Computed values

Formula	Space group	Case	Functional	Result	measured
zinc-blende BP	F-43m	(110) in-plane biaxial strain of -0.75%	GGA-PBEsol	ν (Hill average) 0.144; aggregate compressional wave velocity V_P 11.45 km s⁻¹; aggregate shear-wave velocity V_S 7.389 km s⁻¹; elastic-constant Debye temperature T_D 1073 K	unstrained BP (F-43m): Poisson's ratio = 0.19, Debye temperature = 985 K
trigonal hafnium molybdenum carbide HfMoC	P3m1	-	r2SCAN meta-GGA	ρλ figure of merit for basal-plane transport 29.40 10⁻¹⁶ Ω m²; ρλ figure of merit for c-axis transport 38.65 10⁻¹⁶ Ω m²	-
tetragonal calcium palladium phosphide CaPd2P2	I4/mmm	-	GGA-PBEsol	phonon-limited basal-plane resistivity at 300 K 27.38 μΩ·cm; phonon-limited resistivity along the c axis at 300 K 10.68 μΩ·cm; dimensionless electron–phonon coupling λ_el-ph 0.422; electron mean free path (EMFP) at 300 K 7.845 nm	electron–phonon coupling constant = 0.46 (single crystal, by McMillan's formula)
α′-Ag3In	Pm-3m	(001) in-plane biaxial strain of -1.5%	r2SCAN meta-GGA	electronic density of states near the Fermi level (within about 0.2 eV) 0.282 states/eV per atom; mean Fermi speed 12.47 10⁵ m/s; intraband plasma frequency ω_p (isotropic average) 8.585 eV; basal-plane Drude plasma energy ħω_p 8.637 eV; unscreened plasma frequency along c 8.478 eV; orientationally averaged ρλ figure of merit 9.183 10⁻¹⁶ Ω m²	-
tetragonal intermetallic MoRuCo2	P4/mmm	-	SevenNet-l3i5 (machine-learned potential)	bulk modulus B_0 268 GPa	-
hexagonal intermetallic TiMoCu2	P-6m2	-	GGA-PBEsol	ΔE_f 0.22 eV per atom	-
cubic intermetallic LaPb3	Pm-3m	-	GGA-PBE	electronic density of states near the Fermi level (within about 0.2 eV) 0.685 states/eV per atom	-
tetragonal ordered Mg0.5Zn0.5O	P4/mmm	(110) in-plane biaxial strain of +1.6%	WC	volume 9.8 Å³ per atom	-
rock-salt VC	Fm-3m	-	GGA-PBEsol	elastic tensor component C44 195.4 GPa; ν (Hill average) 0.221; aggregate compressional wave velocity V_P 10.27 km s⁻¹; aggregate shear-wave velocity V_S 6.147 km s⁻¹; elastic-constant Debye temperature T_D 983.2 K	Poisson's ratio = 0.22 (cubic)
trigonal HfSiC2	P3m1	-	optB88-vdW	volume 13.5 Å³ per atom	-
tetragonal indium gallium aluminum antimonide In2GaAlSb4	P-42m	-	DFT-LDA	elastic-constant Debye temperature T_D 232.0 K	-
hexagonal intermetallic Ag3Cu3Sn2	P-6m2	-	AM05	ΔE_f 0.03 eV per atom	-
zinc-blende AlAs	F-43m	+0.8% uniaxial strain along [001]	PW91	calculated electronic band gap 1.45 eV	unstrained AlAs (cubic, F-43m): band gap = 2.16 eV (indirect)
wurtzite ZnTe	P6_3mc	-	GGA-PBEsol	density ρ 5.731 g/cm3; mean NN distance 2.627 angstrom; unit-cell parameter a 4.281 angstrom; cell length c 7.046 angstrom; shortest interatomic distance involving Zn 2.627 angstrom	a = 4.27, c = 6.99 Å (diffraction); ZnTe (F-43m): density = 5.6 g/cm³
tetragonal lanthanum ruthenium silicide LaRuSi3	I4mm	-	revPBE	calculated electronic band gap 0.00 eV	band gap = 0 eV (a metal, no gap)
A-type La2O3	-	-	PET-OMat-S (machine-learned potential)	volume 16.6 Å³ per atom	La2O3 (Ia-3): volume = 18.62 Å³/atom (diffraction)